When monoclinic Pt2Se4Te2V (C2/m, no. 12) is calculated with r²SCAN+rVV10, the formation energy is -0.46 eV/atom.
When trigonal AsAuP (P3m1, no. 156) is calculated with HSE06 hybrid DFT, the volume is 17.7 Å³/atom.
When hexagonal AsBrSe (P6_3mc, no. 186) is calculated with HSE06+D3(BJ), the calculated band gap is 1.55 eV.
We ran HSE06 hybrid DFT on HfMoGe (Pnma) (+1% uniaxial strain along [010]) and found that its volume is 17.1 Å³/atom.
When rhombohedral GePb4Se2Te3 (R3m, no. 160) is calculated with HSE06 hybrid DFT, the calculated band gap is 0.80 eV.
We ran DFT (PBEsol) on orthorhombic PbSe3Sn3Te (Amm2, no. 38) and found that its volume is 28.2 Å³/atom.
We ran r2SCAN meta-GGA on Nb6TeSe (Pm-3) and found that its formation energy is -0.21 eV/atom.
We ran r²SCAN+D3(BJ) on hexagonal SSeW (P-6m2, no. 187) and found that its volume is 19.2 Å³/atom.
We ran DFT (PBEsol) on tetragonal C5Si4Sn (I-4, no. 82) and found that its elastic constant C13 is 129.3 GPa, its elastic constant C33 is 349.9 GPa, its elastic constant C44 is 207.8 GPa, its Poisson's ratio (Hill average) is 0.187, its Vickers hardness (empirical estimate) is 24.15 GPa and its longitudinal speed of sound in a polycrystal is 9.838 km/s.
When SrPbCu2As2 (P-3m1) is calculated with HSE06 hybrid DFT, the volume is 22.1 Å³/atom.
When BaMgCO3F2 (P63/m) is calculated with r2SCAN meta-GGA (remark: without LO-TO splitting), the highest zone-center phonon frequency is 1477 cm-1.
When rhombohedral CaO6Sb2Sn (R3, no. 146) (shear strain of +1.5% between the [1-100] and [0001] directions) is calculated with DFT (PBEsol), the lowest optical phonon at the zone centre (negative if imaginary) is 64.77 cm⁻¹, the mean electronic relative permittivity is 4.484 and the long-wavelength refractive index (mean over directions) is 2.118.
When trigonal AlGa2Ni2 (P-3m1, no. 164) (biaxial ε∥ = -0.5%, (0001) plane) is calculated with PET-OMAD-S (machine-learned potential) (remark: without LO-TO splitting), the highest zone-center phonon frequency is 365 cm-1.
Measurements on unstrained InS (Pnnm) find a volume of 23.29 Å³/atom (diffraction). We ran rev-vdW-DF2 on rhombohedral InS (R3m, no. 160) (biaxial ε∥ = -1.2%, (0001) plane) and found that its volume is 26.2 Å³/atom.
In experiments on unstrained FeSi2 (Cmce), the band gap is 0.88 eV (thermal gap extrapolated to 0 K, intrinsic range, resistivity vs temperature). We ran HSEsol on FeSi2 (Fm-3m) (-0.5% biaxial strain in the (111) plane) and found that its calculated band gap is 0.00 eV.
We ran r2SCAN meta-GGA on K4ZnSb2 (R-3m) (-1% biaxial strain in the (10-10) plane) and found that its lattice constant a is 6.013 Å, its lattice constant c is 28.53 Å, its density is 2.616 g/cm³, its mean distance to the nearest neighbour is 3.089 Å, its shortest distance from Zn to its first shell of neighbours is 2.464 Å and its longest distance from Zn to its first shell of neighbours is 2.464 Å.
When Cs2SnBrI3 (Immm) is calculated with DFT (PBEsol) (remark: doubtful: two programs disagree under PBEsol), the mean electronic relative permittivity is 5.876 and the long-wavelength refractive index (mean over directions) is 2.424.
We ran HSE06 hybrid DFT on cubic Ge2Rh (Fm-3m, no. 225) (same cell size and shape as RhSn2) (remark: without LO-TO splitting) and found that its highest zone-center phonon frequency is 82 cm-1.
We ran r2SCAN meta-GGA on orthorhombic Cd4MgS2Se3 (Imm2, no. 44) (biaxial ε∥ = -3%, (001) plane) and found that its static dielectric constant is 8.8.
We ran DFT (PBEsol) on RuNi3Al4 (Im-3m) and found that its phonon-limited resistivity at 300 K is 12.5 μΩ cm.
When tetragonal Au2MgSnSr (I-4m2, no. 119) is calculated with HSE06 hybrid DFT, the volume is 24.5 Å³/atom.
We ran DFT (PBEsol) on tetragonal BaN2Ti (P4/nmm, no. 129) and found that its elastic constant C33 is 138.7 GPa, its elastic constant C44 is 35.77 GPa, its Poisson's ratio (Hill average) is 0.310, its longitudinal speed of sound in a polycrystal is 5.634 km/s, its transverse speed of sound in a polycrystal is 2.955 km/s and its elastic Debye temperature is 393.6 K.
We ran DFT (PBEsol) on tetragonal Ca4GaSn (P4/mmm, no. 123) and found that its volume is 33.4 Å³/atom.
In the lab, CSi (6-layer polytype, P63mc) at ambient pressure shows a volume of 10.36 Å³/atom (diffraction). When moissanite-6H (CSi) (pressure: 2.5 GPa) is calculated with PET-OMat-S (machine-learned potential), the volume is 10.4 Å³/atom.
We ran DFT-LDA on Ag2CuIn (P4/mmm) and found that its bulk modulus is 129 GPa.
We ran HSE06 hybrid DFT on rhombohedral Cd2Mg3S2Te3 (R3m, no. 160) (biaxial ε∥ = -1%, (0001) plane) and found that its calculated band gap is 1.45 eV.
We ran DFT-LDA on C2HgN2 (I-42d) (at 1.5 GPa) and found that its calculated band gap is 3.86 eV.
We ran r²SCAN+SOC on orthorhombic GeZn3Zr2 (Pmm2, no. 25) and found that its formation energy is -0.45 eV/atom.
When Ca2SnO4 (Pbam) at ambient pressure is measured, the volume is 13.02 Å³/atom (diffraction). When Ca2SnO4 (Pbam) (at 3 GPa) is calculated with PET-OMat-S+D3(BJ) (machine-learned potential), the volume is 12.9 Å³/atom.
When monoclinic CuRhTe4 (P2/m, no. 10) (-0.8% axial strain in the [100] direction) is calculated with HSEsol, the density of states within about 0.2 eV of the Fermi level is 0.252 states/eV per atom.
In the lab, Cu (Fm-3m) shows a plasma energy of 9.3 eV (bulk, Drude parameter) and a plasma energy of 9.3 eV (bulk). In the lab, Cu (phase not stated) shows a plasma energy of 8.8 eV (Drude model parameter). We ran r2SCAN meta-GGA on Cu (R-3m) and found that its density of states within about 0.2 eV of the Fermi level is 0.294 states/eV per atom, its mean Fermi velocity is 10.56 10⁵ m/s, its Drude plasma energy (mean over directions) is 8.896 eV, its Drude plasma energy (in the basal plane) is 8.882 eV, its Drude plasma energy (along c) is 8.924 eV and its resistivity times mean free path, ρλ (mean over directions) is 6.836 10⁻¹⁶ Ω m².
We ran r2SCAN meta-GGA on Y2ZrAl6 (P6/mmm) (on the lattice of Sc2ZrAl6) and found that its density of states within about 0.2 eV of the Fermi level is 0.287 states/eV per atom.